Calculated properties

Formula  Symmetry  System  Theory  Remark  Result  experiment
Pb$_{2}$GeS$_{4}$  P2$_{1}$, #4  -  an optimally tuned hybrid with spin-orbit coupling  -  computed electronic band gap 2.2 eV  Pb2GeS4 (α, monoclinic, P21/c): band gap = 2.29 eV
Cu$_{2}$CdO$_{4}$  P4$_{2}$/mmc, #131  -  r²SCAN+U  -  calculated density 5.77 g/cm3; energy above the lowest-energy combination of other phases 175 meV atom⁻¹  -
YSb  Cmcm, #63  -  DFT-PBEsol  -  formation energy per atom -1.1 eV/atom  YSb (Fm-3m): formation enthalpy = -249.3 kJ/mol (powder, high-temperature direct synthesis calorimetry)
ScTiN$_{2}$  R$\bar{3}$m, #166  spin-orbit: if heavy  DFT-r2SCAN  -  phonon-limited resistivity along the most conductive direction at 300 K 14.61 uOhm cm; ratio of the resistivity along the least conductive direction to that along the most conductive 1.07; ρ$_{ph}$(77 K) from Ziman's formula (r2SCAN, with any SOC correction) 0.74 uOhm cm; temperature coefficient of the phonon-limited resistivity at 300 K (r2SCAN, with any spin-orbit correction) 0.489 % per K; electron Drude lifetime τ$_{D}$ at T = 300 K from r2SCAN, with spin–orbit correction if any 9.7 fs; plasma frequency (r2SCAN, with any SOC correction) 5.74 eV  -
CdInGaSnO$_{6}$  R3, #146  temperature: 300, bands: hse06, carriers: electrons, doping: 19  AMSET (r²SCAN's bands fitted to HSE06's, with spin-orbit coupling)  -  Seebeck coefficient calculated with AMSET at 300 K and an electron concentration of 10¹⁹ cm⁻³ -101 μV K⁻¹; (S²σ)_max (n-type, T = 300 K, AMSET) 3.5 μW/(cm K²); AMSET power factor at 300 K and optimal electron doping along the most favourable axis 3.6 μW/(cm K²); AMSET peak σS² along the most favourable axis divided by σS² along the least favourable axis at equal n-type doping and 300 K 1.1; peak dimensionless figure of merit for electron carriers at 300 K with an assumed phonon thermal conductivity κ$_{ph}$ 0.09  -
AlSi$_{4}$C$_{4}$N  R3m, #160  temperature: 300  DFT-r2SCAN  -  κ$_{L}$ along the highest-κ direction at 300 K (r2SCAN, BTE) 304.87 W m-1 K-1; isotope-pure κ$_{ph}$ at T = 300 K, averaged over directions (BTE, r2SCAN) 288.11 W m-1 K-1; Γ$_{4ph}$/Γ$_{total}$ of heat-carrying phonons at 300 K (r2SCAN, BTE) 1.3 %; Λ$_{50}$ at 300 K (phonon BTE, r2SCAN) 266.2 nm; BTE-calculated LTC along the a axis at 300 K using r2SCAN 304.87 W m-1 K-1; lattice contribution to the thermal conductivity along b at 300 K (Boltzmann transport, r2SCAN meta-GGA) 304.87 W m-1 K-1  -
NaMgBrCl$_{2}$  Pnma, #62  -  DFT-r2SCAN  -  rigidity modulus 18 GPa; modulus of elasticity 47 GPa  -
BaSr$_{3}$In$_{6}$Ga$_{2}$Ge$_{15}$  R3, #146  (12$\bar{3}$2) surface  DFT-r2SCAN  may be polar  γ$_{surf}$ 0.7 J m⁻²  -
CAsOF$_{7}$  Cm, #8  -  r²SCAN+rVV10  -  computed electronic band gap 6.1 eV  -
BaSiI  Pmm2, #25  -  DFT-r2SCAN  -  calculated density 3.87 g/cm3; cohesive energy of the solid 3.83 eV/atom  -
Zn$_{2}$Ti$_{3}$O$_{8}$  C2/m, #12  -  r²SCANh  -  electronic dielectric constant 4.77; lowest optical phonon frequency at Γ 73 cm⁻¹; top of the phonon spectrum at Γ with the LO–TO correction applied 774 cm⁻¹  -
In$_{4}$Te$_{7}$Se$_{3}$  Pm, #6  -  r²SCAN+rVV10  -  formation energy per atom -0.4 eV/atom  -
Zn$_{2}$InAsSe$_{2}$  P3m1, #156  -  r²SCAN+rVV10  -  formation energy per atom -0.6 eV/atom  -
NiPdO$_{3}$  R3c, #161  -  r²SCAN+U  -  formation energy per atom -0.8 eV/atom  -
ZnNb$_{4}$Se$_{8}$  F$\bar{4}$3m, #216  -  r²SCAN+rVV10  -  formation energy per atom -1.0 eV/atom  -
Mn4Ti3Ge2O18  C2/m  -  r²SCAN+U  without LO-TO splitting  highest Γ-point phonon frequency 815 cm⁻¹  -